Compound; Space group; Case; Theory; Result; measured
Ba2 H6 Pt1; Cmce; -; DFT (PBEsol); "a-axis length 14.43 Å; unit-cell parameter b 5.888 Å; lattice constant c 5.889 Å; theoretical density 6.314 g cm⁻³; nearest-neighbor distance averaged over all atoms 2.089 Å"; -
Hf1 O8 Ti3; Cmmm; -0.75% biaxial strain in the (010) plane; DFT (PBEsol); "a-axis length 6.502 Å; unit-cell parameter b 6.608 Å; lattice constant c 5.981 Å; theoretical density 5.817 g cm⁻³; nearest-neighbor distance averaged over all atoms 1.950 Å; minimum first-shell distance around O 1.924 Å"; -
B5 Co11 Nb6; C2/m; -; DFT (PBE); "a-axis length 11.25 Å; unit-cell parameter b 7.897 Å; lattice constant c 6.677 Å; β (conventional cell) 120.8 °"; -
O6 Pb1 Sc2 Zr1; Pmn2_1; -; DFT (PBE); "a-axis length 7.985 Å; unit-cell parameter b 5.829 Å; lattice constant c 5.515 Å; theoretical density 6.266 g cm⁻³; nearest-neighbor distance averaged over all atoms 2.134 Å"; -
Ag1 Al9 Cu1 Ir1; P4mm; -; DFT (PBEsol); "a-axis length 3.931 Å; lattice constant c 11.77 Å; theoretical density 5.538 g cm⁻³; nearest-neighbor distance averaged over all atoms 2.734 Å; minimum first-shell distance around Ag 2.780 Å; longest Ag bond length in the first coordination shell 2.891 Å"; -
molybdenum trifluoride (MoF3); R-3c; -; DFT (PBEsol); "a-axis length 5.347 Å; lattice constant c 14.29 Å; theoretical density 4.307 g cm⁻³; nearest-neighbor distance averaged over all atoms 2.034 Å"; a = 5.208, c = 14.409 Å (VF3 type), density = 4.64 g/cm³
Cr1 N3 Sr2; P-1; at 6 GPa; r2SCAN meta-GGA; "a-axis length 5.565 Å; unit-cell parameter b 5.861 Å; lattice constant c 6.556 Å; theoretical density 5.029 g cm⁻³; nearest-neighbor distance averaged over all atoms 2.023 Å; minimum first-shell distance around N 1.705 Å"; Cr1 N3 Sr2 (P-1): a = 5.718, b = 5.954, c = 6.659 Å (single crystal, 173 K, single-crystal X-ray diffraction, on the paper's own axes)
C3 Nb1 Ta2; Immm; -3.6% uniaxial strain along [100]; DFT (PBEsol); "a-axis length 3.030 Å; unit-cell parameter b 4.464 Å; lattice constant c 9.570 Å; theoretical density 12.59 g cm⁻³; nearest-neighbor distance averaged over all atoms 2.196 Å; minimum first-shell distance around Ta 2.191 Å"; -
As1 Bi7 Se4; P3m1; -; PBE+D3(BJ); "a-axis length 4.112 Å; lattice constant c 23.87 Å; theoretical density 8.808 g cm⁻³; nearest-neighbor distance averaged over all atoms 2.974 Å; minimum first-shell distance around Se 2.918 Å; longest Se bond length in the first coordination shell 3.229 Å"; -
Cd2 Ge1 O6 Sn1; R3; -1% biaxial strain in the (0001) plane; DFT (PBE); "a-axis length 5.428 Å; lattice constant c 13.82 Å; theoretical density 7.236 g cm⁻³; nearest-neighbor distance averaged over all atoms 2.004 Å; minimum first-shell distance around Ge 1.916 Å; longest Ge bond length in the first coordination shell 1.962 Å"; -
Co2 Ge1 Si1; P2_1; -; DFT (PBEsol); "a-axis length 4.475 Å; unit-cell parameter b 4.476 Å; lattice constant c 4.486 Å; theoretical density 8.079 g cm⁻³; nearest-neighbor distance averaged over all atoms 2.321 Å; β (conventional cell) 90.53 °"; -
B1 Be2 F2 O3 Rb1; R32; -2% uniaxial strain along [0001]; DFT (PBEsol); "a-axis length 4.454 Å; lattice constant c 19.47 Å; theoretical density 2.982 g cm⁻³; nearest-neighbor distance averaged over all atoms 1.605 Å; minimum first-shell distance around Rb 2.817 Å; longest Rb bond length in the first coordination shell 2.817 Å"; unstrained B1 Be2 F2 O3 Rb1 (R32): a = 4.439, c = 19.82 Å (293 K, diffraction)
Ni20 P6 Pr1 Sm2; Fm-3m; -; DFT (PBE); a-axis length 11.38 Å; -
B4 Nb1 Y1; Pmmm; -; DFT (PBEsol); "a-axis length 3.150 Å; unit-cell parameter b 3.525 Å; lattice constant c 5.521 Å; theoretical density 6.095 g cm⁻³; nearest-neighbor distance averaged over all atoms 2.033 Å"; -
C1 Hf4 N4 Zr1; R3m; +1.2% uniaxial strain along [1-100]; DFT (PBE); "a-axis length 3.263 Å; lattice constant c 39.41 Å; theoretical density 12.06 g cm⁻³; nearest-neighbor distance averaged over all atoms 2.267 Å; minimum first-shell distance around Zr 2.305 Å; longest Zr bond length in the first coordination shell 2.372 Å"; -
Al1 Ga3 O6; Cm; +3.6% uniaxial strain along [100]; DFT (PBEsol); "a-axis length 12.59 Å; unit-cell parameter b 2.978 Å; lattice constant c 5.709 Å; theoretical density 5.314 g cm⁻³; nearest-neighbor distance averaged over all atoms 1.862 Å; minimum first-shell distance around Ga 1.835 Å"; -
Al10 Eu2 Pr1 Zn2; Imm2; -; PBE+U; "a-axis length 4.312 Å; unit-cell parameter b 12.88 Å; lattice constant c 11.22 Å"; -
Mo1 O6 W1; P4/mmm; -; DFT (PBEsol); "a-axis length 3.800 Å; lattice constant c 7.599 Å; theoretical density 5.689 g cm⁻³; nearest-neighbor distance averaged over all atoms 1.898 Å"; -
N4 Nb3 Ta1; C2/m; -; r2SCAN meta-GGA; "a-axis length 10.32 Å; unit-cell parameter b 3.096 Å; lattice constant c 5.477 Å; theoretical density 9.915 g cm⁻³; nearest-neighbor distance averaged over all atoms 2.153 Å; β (conventional cell) 99.32 °"; -
Fe2 Sn1 V1; I4/mmm; -; DFT (PBE); "a-axis length 4.317 Å; lattice constant c 5.859 Å; theoretical density 8.556 g cm⁻³; nearest-neighbor distance averaged over all atoms 2.609 Å; minimum first-shell distance around V 2.609 Å; longest V bond length in the first coordination shell 3.053 Å"; -
Ag1 Bi1 Cl1 P1; Pm; at 1.5 GPa; DFT (PBE); "a-axis length 3.946 Å; unit-cell parameter b 4.087 Å; lattice constant c 11.54 Å; theoretical density 6.937 g cm⁻³; nearest-neighbor distance averaged over all atoms 2.657 Å; mean radius of the first coordination shell around the bismuth site 2.951 Å"; -
Al1 In1 N2 Zr4; P-6m2; -1% biaxial strain in the (0001) plane; DFT (PBEsol); "a-axis length 3.213 Å; lattice constant c 14.66 Å; theoretical density 6.773 g cm⁻³; nearest-neighbor distance averaged over all atoms 2.441 Å; minimum first-shell distance around Al 2.974 Å; longest Al bond length in the first coordination shell 3.213 Å"; -
Cd1 O2 Zn1; P3m1; -1.5% uniaxial strain along [0001]; DFT (PBEsol); "a-axis length 3.407 Å; lattice constant c 16.62 Å; theoretical density 6.255 g cm⁻³; nearest-neighbor distance averaged over all atoms 2.044 Å; minimum first-shell distance around Zn 1.941 Å; longest Zn bond length in the first coordination shell 2.036 Å"; -
Cl3 Li2 N3 Na1 Sc3; Cm; +2.4% biaxial strain in the (010) plane; DFT (PBEsol); "a-axis length 5.895 Å; unit-cell parameter b 9.881 Å; lattice constant c 6.579 Å; theoretical density 2.906 g cm⁻³; nearest-neighbor distance averaged over all atoms 2.290 Å; minimum first-shell distance around Li 2.204 Å"; -